r2SCAN+rVV10 predicts that BiMnO<sub>3</sub> [Pm-3m] (remark: doubtful) has an average DOS within approximately ±0.2 eV of the Fermi level of 0.159 states/eV per atom.
DFT (PBE) predicts that Si<sub>3</sub>C<sub>2</sub>Ge [Imm2] has an average DOS within approximately ±0.2 eV of the Fermi level of 0.132 states/eV per atom.
DFT (PBEsol) gives Pt<sub>3</sub>Cd<sub>3</sub>Sn<sub>2</sub> [Pm] (+1% [001] uniaxial strain) an average DOS within approximately ±0.2 eV of the Fermi level of 0.333 states/eV per atom, an elastic strain energy of 0.024 meV atom⁻¹ and a σ (uniaxial, tension positive) of 0.165 GPa.
DFT (PBEsol) predicts that HgZnAl<sub>6</sub> [P4/mmm] has an average DOS within approximately ±0.2 eV of the Fermi level of 0.370 states/eV per atom.
revPBE predicts that Fe<sub>4</sub>Co<sub>3</sub>Ni [P4/mmm] has an average DOS within approximately ±0.2 eV of the Fermi level of 0.981 states/eV per atom, a spin polarisation in the vicinity of the Fermi level of -68.60 % and a maximum atom-resolved spin moment of 2.811 Bohr magnetons.
AM05 gives Nb<sub>3</sub>C<sub>2</sub> [P6<sub>3</sub>/mmc] an average DOS within approximately ±0.2 eV of the Fermi level of 0.703 states/eV per atom.
DFT (PBE) predicts that simple cubic Bi (external pressure of 3 GPa) has an average DOS within approximately ±0.2 eV of the Fermi level of 0.546 states/eV per atom and a Fermi velocity averaged over the Fermi surface of 17.11 10⁵ m/s.
r2SCAN meta-GGA predicts that Ni<sub>2</sub>CN [P4/mmm] (same cell size and shape as V<sub>2</sub>CN) has an average DOS within approximately ±0.2 eV of the Fermi level of 0.495 states/eV per atom, a Fermi velocity averaged over the Fermi surface of 4.943 10⁵ m/s, a spin polarisation in the vicinity of the Fermi level of 7.36 % and a maximum atom-resolved spin moment of 0.667 Bohr magnetons.
DFT (PBEsol) predicts that TaZrSe<sub>3</sub>Te [P3m1] has an average DOS within approximately ±0.2 eV of the Fermi level of 0.561 states/eV per atom.
DFT (PBE) predicts that PtPdSi<sub>2</sub> [Pmn2<sub>1</sub>] (+1.5% [010] uniaxial strain) has an average DOS within approximately ±0.2 eV of the Fermi level of 0.244 states/eV per atom.
r2SCAN meta-GGA gives HfTi2 [C2/m] (+2.4% uniaxial strain along [001]) an average DOS within approximately ±0.2 eV of the Fermi level of 0.934 states/eV per atom, an elastic strain energy of 4.400 meV atom⁻¹ and a σ (uniaxial, tension positive) of 3.112 GPa.
DFT (PBE) predicts that bcc Sb has an average DOS within approximately ±0.2 eV of the Fermi level of 0.641 states/eV per atom and a Fermi velocity averaged over the Fermi surface of 14.00 10⁵ m/s.
r2SCAN meta-GGA predicts that NbOsO<sub>4</sub> [Cmmm] (+2% [100] uniaxial strain) has an average DOS within approximately ±0.2 eV of the Fermi level of 0.466 states/eV per atom, an elastic strain energy of 5.561 meV atom⁻¹ and a σ (uniaxial, tension positive) of 8.076 GPa.
r2SCAN meta-GGA gives BaMn<sub>2</sub>Sb<sub>2</sub> [I4/mmm] (+2.4% [110] uniaxial strain) (remark: not the ground state) an average DOS within approximately ±0.2 eV of the Fermi level of 0.678 states/eV per atom, a spin polarisation in the vicinity of the Fermi level of -35.65 % and a maximum atom-resolved spin moment of 3.893 Bohr magnetons. Measurements on BaMn2Sb2 (I4/mmm) find an ordered moment of 3.83 μB (for Mn, at 6 K, by neutron diffraction, on a single crystal).
DFT-LDA gives Li2ErIn [Fm-3m] (remark: doubtful) an average DOS within approximately ±0.2 eV of the Fermi level of 4.429 states/eV per atom and a Fermi velocity averaged over the Fermi surface of 0.521 10⁵ m/s.
DFT-LDA predicts that AgCuAl<sub>2</sub> [P-6m2] (+3% biaxial (10-10) strain at constant perpendicular cell length) has an average DOS within approximately ±0.2 eV of the Fermi level of 0.269 states/eV per atom.
DFT (PBE) gives HfTa2W2Cr [C2/m] (on the lattice of TiTa2W2Cr) an average DOS within approximately ±0.2 eV of the Fermi level of 0.452 states/eV per atom.
DFT (PBE) predicts that CaF2-type NiSi<sub>2</sub> (-3% [001] uniaxial strain) has an average DOS within approximately ±0.2 eV of the Fermi level of 0.296 states/eV per atom, a Fermi velocity averaged over the Fermi surface of 6.802 10⁵ m/s, an elastic strain energy of 2.458 meV atom⁻¹ and a σ (uniaxial, tension positive) of -2.183 GPa.
AM05 predicts that Mo<sub>2</sub>Co [Fm-3m] (external pressure of 1.5 GPa) has an average DOS within approximately ±0.2 eV of the Fermi level of 1.267 states/eV per atom.
PW91 gives NaCl-type TiS an average DOS within approximately ±0.2 eV of the Fermi level of 1.047 states/eV per atom and a Fermi velocity averaged over the Fermi surface of 5.242 10⁵ m/s.
DFT (PBE) gives Fe<sub>5</sub>Co<sub>3</sub>PtNi [Amm2] (-2% biaxial strain parallel to (001)) an average DOS within approximately ±0.2 eV of the Fermi level of 0.917 states/eV per atom, a spin polarisation in the vicinity of the Fermi level of -55.49 % and a maximum atom-resolved spin moment of 2.643 Bohr magnetons.
PW91 gives HfNi<sub>2</sub>Si<sub>2</sub> [I4/mmm] an average DOS within approximately ±0.2 eV of the Fermi level of 0.523 states/eV per atom.
DFT (PBEsol) predicts that Nb<sub>2</sub>CN [Imm2] has an average DOS within approximately ±0.2 eV of the Fermi level of 0.517 states/eV per atom and a Fermi velocity averaged over the Fermi surface of 3.402 10⁵ m/s.
DFT-LDA gives CsCl-type CuZr (-0.5% [110] uniaxial strain) an average DOS within approximately ±0.2 eV of the Fermi level of 1.276 states/eV per atom, a Fermi velocity averaged over the Fermi surface of 3.238 10⁵ m/s, an elastic strain energy of 0.073 meV atom⁻¹ and a σ (uniaxial, tension positive) of -0.400 GPa.